Simulation summary

formula	space group	system	method	remark	result	observed
GeBi2Te4	-	two-dimensional (2D) nanosheet, +1.6% biaxial strain in its plane	DFT-LDA	without LO-TO splitting	maximum zone-center phonon frequency (no LO-TO splitting) 176 cm⁻¹	-
body-centered cubic Au	-	-	LAK	-	mean density of states in a window of roughly ±0.2 eV centred on EF 0.270 states/eV per atom; average band velocity magnitude at EF 14.90 10⁵ m/s	-
MnCdTe2	I-42d	at 1.5 GPa	GGA-PBEsol	-	magnetic moment 1.25 μB/atom	-
TiTaNb2N4	P3m1	-1.5% biaxial strain in the (0001) plane	DFT-LDA	-	mean density of states in a window of roughly ±0.2 eV centred on EF 0.247 states/eV per atom	-
CoVO4	Cmmm	-	GGA-PBE	-	mean density of states in a window of roughly ±0.2 eV centred on EF 0.496 states/eV per atom	-
Sr2Cu5Cd5	P-6m2	-	SevenNet-l3i5 (machine-learned potential)	-	formation energy per atom -0.10 eV atom⁻¹	-
Al2InN3	Cm	+0.8% biaxial strain in the (100) plane	GGA-PBE	doubtful	reciprocal of the direction-averaged inverse hole effective mass 1.143 m_e	-
ordered Ga0.5Al0.5N	Cm	-	r²SCAN	-	electron effective mass m* 0.25 m_e	-
cubic KCdF3	Pm-3m	-	PBEsol+D3	-	average volume per atom 16.7 Å³ per atom	KCdF3 (Pnma): volume = 16.13 Å³/atom (diffraction)
Ga2Co	P4/mmm	-	GGA-PBE	doubtful	theoretical density 7.495 g/cc	-
VFe5Sn2Ge2	Cm	-	GGA-PBE	-	avg. NN distance at the V site (11 neighbors) 2.623 Å	-
ZnGeN2	R3m	-	PET-OMAD-S+D3(BJ) (machine-learned potential)	without LO-TO splitting	maximum zone-center phonon frequency (no LO-TO splitting) 778 cm⁻¹	ZnGeN2 (Pna21): highest zone-centre phonon = 785.9 cm⁻¹ (single crystal, polarized micro-Raman)
Mo2NbV2C5	I4/mmm	-	r²SCAN	-	calculated Eg 0.00 eV	-
Pt3PdSiGe3	Pm	-0.8% biaxial strain in the (010) plane	GGA-PBEsol	-	mean density of states in a window of roughly ±0.2 eV centred on EF 0.242 states/eV per atom; strain energy Es 1.266 meV per atom; mean in-plane stress (negative in compression) -1.524 GPa	-
Y3AlO6	R3	-	GGA-PBE	doubtful	reciprocal of the direction-averaged inverse hole effective mass 2.182 m_e	-
ordered Sn0.75Ge0.25S0.25Se1.75	-	two-dimensional (2D) nanosheet	HSE06+D3(BJ)	-	calculated Eg 1.18 eV	-